First-principles data

Crystal, Symmetry, Case, observed, Method, Remark, Calculated band gap [eV]
(001) iron dititanate surface, #63, 10.0 Å film, -, HLE16, -, 0.31
(100) ThSi2-type uranium disilicide surface, -, 5.8 Å film, -, HSE06, -, 0.00
HfNb₂N, #129, -, -, LDA, -, 0.00
lanthanum gallate, #74, -, LaGaO3 (Pnma): band gap = 4.4 eV, revM06, -, 7.38
(100) CaPt₂Ga₂ surface, #139, 4.1 Å film, -, HSE06, -, 0.00
(110) Ca₂YAg surface, #99, 5.2 Å film, -, HSE06, -, 0.00
(010) TaWMo₂ surface, #44, 6.7 Å film, -, r2SCAN+SOC, -, 0.00
CsHg₂InSe₄, #23, -, -, PBEsol, -, 1.42
InGa₃S₄, #8, -, -, DD-RSH-CAM, -, 2.57
Cd₂Hg₂MgZn₅Se₁₀, #6, -, -, r2SCAN50, -, 3.58
NiAg₇Al₈, #221, -, -, HSE03, -, 0.00
Ca2Ta2O7, C2/m, "(110) surface, 10.9 Å film", -, HSE06, -, 5.65
MgCu₂SiSTe₃, #8, -, -, r2SCAN, -, 1.17
BeTlSbCl6, P3, "sheet, 2 layers", -, HSE06, -, 3.64
Y₅P₄S, -, "film, in (100) orientation,, about 9 Å thick ({310} on the underlying cubic axes)", -, HSE03, -, 0.00
Pb4Se3Te, Imm2, -, -, PBEsol, doubtful: the gap is so narrow that the bands may be crossed or inverted, 0.02
(101) Ti₅AlPb₂ surface, #140, 11.6 Å film, -, optPBE-vdW, -, 0.00
CuAl2-type CuIn2, I4/mcm, -, -, GAM, -, 0.00
La5AgZn4, -, "(110) film, about 8 Å thick", -, r2SCAN, -, 0.00
In₄NP₃, -, "film, in (11-20) orientation,, about 10 Å thick", -, vdW-DF3-opt1, -, 0.55
Zr2PdSi2, Immm, "(100) surface, 7.6 Å film", -, HSE06, -, 0.00
Pd₆NiAl₂, -, "film, in (001) orientation,, about 12 Å thick ({110} on the underlying tetragonal axes)", -, vdW-DF-cx, -, 0.00
ZrIrP, P-62m, "(10-10) surface, 11.0 Å film", -, HSE06, -, 0.00
(010) Ba₂Bi₂O₂Te₃ surface, #12, 4.3 Å film, -, optPBE-vdW, -, 1.73
Sr₂Pt₈Sb₅P₇, #1, -, -, HSE06, -, 0.44
Li₉Sb₂As, #71, -, -, evGW@r2SCAN, -, 1.58
Sc₂InN₃, #59, -, -, HSE06, -, 2.04
BeZnTe₂, -, "film, in (010) orientation,, about 8 Å thick ({11-20} on the underlying hexagonal axes), with Se for the outermost Te", -, HSE06, -, 3.19
(001) Ti₅Ru₆As surface, #71, 19.3 Å film, -, r2SCAN+D3(BJ), -, 0.00
zinc-blende scandium nitride, -, -, ScN (Fm-3m): band gap = 0.9 eV, HLE17, -, 2.97
CoNi2Al2, -, "(10-11) film, about 9 Å thick (on the ordered crystal's own axes), with Cu for the outermost Al", -, r2SCAN, -, 0.00
(11-20) SrAu₆Ge surface, #166, 17.1 Å film, -, PBEsol, -, 0.00